Calculated properties

DFT-LDA predicts that BaRu2S4O2 [C2] has a density of states within about 0.2 eV of the Fermi level of 0.284 states/eV per atom. HSE06+BSE predicts that zinc-blende MgSe [F-43m, No. 216] has a refractive index at 589 nm with excitons of 2.448. Experimentally, MgSe (rock salt, Fm-3m) has a refractive index of 2.44 (at 589 nm). PET-OMat-S+D3(BJ) (machine-learned potential) gives rhombohedral La2SH4 [R-3m, No. 166] a formation energy of -1.14 eV/atom. mBEEF predicts that tetragonal Sr2Cr3As2O2 [I-4m2, No. 119] (P = 8 GPa) has a volume of 15.6 Å³/atom. HSE06 hybrid DFT gives monoclinic Cu2ZnSiSeSTe2 [Cm, No. 8] a computed band gap of 1.06 eV. r2SCAN+D3(BJ) gives Ca3ZnAl3Cd2 [P-62m] (remark: doubtful: it includes the strain energy of another functional's geometry) a formation energy of -0.30 eV/atom. DFT (PBEsol) predicts that cubic HfIrSb [F-43m, No. 216] (lattice parameters set to TiIrSb values) has a lowest optical phonon at the zone centre (negative if imaginary) of 190.0 cm⁻¹. DFT (PBEsol) predicts that triclinic In4AlGaN4Sb2 [P1, No. 1] has a volume of 18.1 Å³/atom. HSE06+BSE gives LiAlTe2O8 [C2/m] (on the lattice of LiAlSe2O8) a binding energy of the lowest direct exciton of 0.893 eV and an energy of the lowest bright exciton of 2.258 eV. LDA (VWN) gives 2H-WS2 [P63/mmc] (+2.4% shear strain between [0001] and [11-20]) a computed band gap of 0.92 eV. When unstrained WS2 (2H, P63/mmc) is measured, the band gap is 1.35 eV (single crystal, 300 K, indirect, optical absorption). r2SCAN meta-GGA gives CaYIr2Ga [Imm2] a volume of 20.2 Å³/atom. PET-OMat-S (machine-learned potential) predicts that monoclinic ordered PbSe1.5S0.5 [Pm, No. 6] has a shear modulus (Hill average) of 7.67 GPa, a Young's modulus (Hill average) of 21.33 GPa, a highest zone-centre vibration of the computed cell of 352.5 cm⁻¹, a Poisson's ratio (Hill average) of 0.391, a longitudinal speed of sound in a polycrystal of 2.679 km/s and a transverse speed of sound in a polycrystal of 1.134 km/s. DFT-LDA gives orthorhombic VWCu2 [Cmmm, No. 65] a formation energy of 0.23 eV/atom. DFT-LDA predicts that Mg2YAs2 [P-3m1] has a lowest optical phonon at the zone centre (negative if imaginary) of 129.5 cm⁻¹. DFT-LDA predicts that tetragonal SnS2 [P4_2/nmc, No. 137] has a computed band gap of 0.68 eV. In the lab, SnS2 (P-3m1) shows a band gap of 2.14 eV (300 K, optical absorption). r2SCAN meta-GGA gives Ba2YS3 [P-3m1] a density of 4.532 g/cm³, a mean distance to the nearest neighbour of 2.977 Å, a lattice constant a of 4.232 Å, a lattice constant c of 10.86 Å and a mean distance from the Ba site to its 6 nearest neighbours of 3.150 Å.